Benchmark for RbYS2 (R-3m)

Lattice constant a
- measured: 4.044 Å (X-ray diffraction)
- measured: 4.044 Å (302 K, diffraction)
- calculated, PBEsol: 4.018 Å
- calculated, r2SCAN: 4.066 Å
- calculated, PBE: 4.077 Å

Volume
- measured: 26.95 Å³/atom (302 K, diffraction)
- calculated, LDA: 25.45 Å³/atom
- calculated, rVV10: 27.46 Å³/atom
- calculated, PBEsol: 26.42 Å³/atom
- calculated, SCAN: 27.25 Å³/atom
- calculated, r2SCAN+rVV10: 26.98 Å³/atom
- calculated, PET-OMat-S (machine-learned potential): 27.67 Å³/atom
- calculated, PBE: 27.62 Å³/atom
- calculated, PET-MAD-S 1.6 (machine-learned potential): 27.44 Å³/atom
- calculated, SevenNet-l3i5 (machine-learned potential): 27.78 Å³/atom
- calculated, r2SCAN: 27.4 Å³/atom
- calculated, RPBE: 28.87 Å³/atom
- calculated, optB88-vdW: 27.24 Å³/atom
- calculated, PET-OMAD-S (machine-learned potential): 26.38 Å³/atom
- calculated, HSE06: 27.36 Å³/atom

Lattice constant c
- measured: 22.827 Å (302 K, diffraction)
- measured: 22.827 Å (X-ray diffraction)
- calculated, r2SCAN: 22.96 Å
- calculated, PBE: 23.03 Å
- calculated, PBEsol: 22.67 Å